Simulation summary

Compound & Symmetry & Case & Theory & Remark & Result & measured \\
\hline
AlTaO4 & P-4m2 & - & hybrid DFT (HSE06) & - & calculated energy band gap 4.49 eV & - \\
Rb2AuGaCl6 & Fm-3m & - & DFT (PBEsol) & - & ΔE_f -1.28 eV/atom & - \\
Sr2HfSnO6 & Fm-3m & at 4 GPa & MACE-MPA-0 (machine-learned potential) & - & volume per atom 13.6 Å³ per atom & - \\
Zr2Si3C3Sn2 & R3m & - & r2SCAN+rVV10 & - & density of electronic states g(E) within roughly 0.2 eV on either side of the Fermi level 0.393 states/eV per atom & - \\
SnPtSe2S2 & - & two-dimensional (2D) nanosheet, ε_biax = +4.5% in plane & HSE06@PBE & doubtful: the step to a band edge, which was taken from another method's bands, may not hold here & calculated energy band gap 1.65 eV & - \\
Ti2Ru3RhAl2 & P4/mmm & under biaxial strain of +2% in the (001) plane & DFT (PBE) & - & volume per atom 14.6 Å³ per atom & - \\
TiTaGeSi3 & C222 & -4.5% biaxial strain in the (010) plane & DFT-LDA & - & density of electronic states g(E) within roughly 0.4 eV on either side of the Fermi level 0.305 states/eV per atom & - \\
BaPbHfZrO6 & Pmmm & ε = +2% along [010], all other strain components zero & DFT (r2SCAN) & - & average nearest-neighbor distance ⟨d_NN⟩ 2.262 Å; d_min(Pb–first shell) 2.948 Å; longest Pb–X distance (X = first-shell neighbor) 3.006 Å & - \\
CoPd3Cu2Sn6 & P-3m1 & - & DFT (PBE) & doubtful: the average over energy may be far from the value at the Fermi level itself, and can even change the other way & density of electronic states g(E) within roughly 0.4 eV on either side of the Fermi level 0.504 states/eV per atom & - \\
InTe & - & two-dimensional (2D) nanosheet & HSE06@PBE & - & ionization potential 5.77 eV & - \\
K4CdP2 & R-3m & keeping the K4ZnP2 lattice & DFT (PBE) & doubtful & relative permittivity ε_r (electronic contribution, averaged over directions) 4.917; directionally averaged long-wavelength refractive index 2.217 & - \\
GeBi2Sb2Te7 & P3m1 & under biaxial strain of -1.5% in the (0001) plane & DFT (r2SCAN) & - & hole conductivity effective mass (directional harmonic mean) 0.060 m_0 & - \\
ordered Ta0.5Nb0.5N & Pmma & - & SevenNet-l3i5 (machine-learned potential) & - & volume per atom 10.9 Å³ per atom & - \\
Ga3Al3As5Sb & Cm & +2% biaxial strain in the (001) plane, other dimensions held & PBE+D3(BJ) & - & electron effective mass 0.04 m_0 & - \\
Ni4GeSi3 & Cmc21 & on the lattice of Pt4GeSi3 & DFT (PBEsol) & - & density of electronic states g(E) within roughly 0.4 eV on either side of the Fermi level 0.405 states/eV per atom & - \\
BaSnO2Se & P4/mmm & on the lattice of BaSnO2S & DFT (PBEsol) & - & average nearest-neighbor distance ⟨d_NN⟩ 2.362 Å; mean bond length between the Se site and its 2 nearest neighbours 2.484 Å & - \\
CsGaTe2 & C2/c & under biaxial strain of -3% in the (010) plane & PW91 & - & calculated smallest direct gap 1.544 eV & - \\
Ge7Si5 & P3m1 & under biaxial strain of +1.5% in the (10-10) plane & DFT (PBE) & - & energy difference ΔE with respect to the unstrained lattice 4.996 meV atom⁻¹; average in-plane stress (σ_xx + σ_yy)/2 (tensile > 0) 2.305 GPa & - \\
Zr3CN2 & C2/m & C2/m order with 50% unlike pairs & DFT-LDA & doubtful: it includes the strain energy of another functional's geometry & relative energy vs. the C2/m ordering with 44% heteroatomic pairs -0.357 meV atom⁻¹ & - \\
TaRu3 & P6_3/mmc & - & SCAN & doubtful: it includes the strain energy of another functional's geometry & relative energy E_rel (reference: Pm-3m structure) 14.83 meV atom⁻¹ & - \\
Pb2TiReO6 & Fm-3m & - & WC & - & calculated energy band gap 0.00 eV & - \\
xanthoconite Ag3AsS3 & - & under uniaxial strain of -2% in the [001] direction & DFT (r2SCAN) & - & hole conductivity effective mass (directional harmonic mean) 1.341 m_0; energy difference ΔE with respect to the unstrained lattice 0.791 meV atom⁻¹; uniaxial normal stress (compression negative) -0.555 GPa & - \\
V2O5 & I4/mmm & - & DFT-LDA & - & volume per atom 14.9 Å³ per atom & V2O5 (Pmmn): volume = 12.65 Å³/atom (diffraction) \\
ordered Si0.5Ge0.5 & Pm & under uniaxial strain of -2% in the [001] direction & DFT (PBEsol) & - & lowest Γ-point phonon frequency excluding acoustic modes (imaginary reported as negative) 60.35 cm^-1 & - \\
AgInTe2 & I-42d & - & r2SCAN+D3(BJ) & - & volume per atom 33.5 Å³ per atom & volume = 33.02 Å³/atom (diffraction) \\
SnTe & Pnma & - & LDA (VWN) & - & density of electronic states g(E) within roughly 0.2 eV on either side of the Fermi level 0.026 states/eV per atom & - \\
CdCoC2S6 & R-3 & - & PET-OMat-S (machine-learned potential) & - & isotropic shear modulus μ (Hill approximation) 22.85 GPa; Hill-averaged Young's modulus 60.47 GPa; C11 124.1 GPa; C12 41.28 GPa; C13 36.30 GPa; C33 64.52 GPa & - \\
shandite Ni3Sn2S2 & - & - & HSEsol & - & calculated energy band gap 0.00 eV & band gap = 0 eV (metallic, no gap) \\
Hf3Zr3C2N2 & Pm & - & DFT (PBE) & - & density of electronic states g(E) within roughly 0.2 eV on either side of the Fermi level 0.585 states/eV per atom & - \\
InGa4AlN6 & P3m1 & - & DFT (PBEsol) & - & volume per atom 11.9 Å³ per atom & - \\
Pb2NbZrO6 & Fm-3m & +1% uniaxial strain along [110] & PET-OMAD-S (machine-learned potential) & - & energy difference ΔE with respect to the unstrained lattice 0.490 meV atom⁻¹; uniaxial normal stress (compression negative) 1.125 GPa & - \\
Na3LiZn2S4 & Imm2 & - & DFT (PBE) & doubtful: it includes the strain energy of another functional's geometry & ΔE_f -0.94 eV/atom & - \\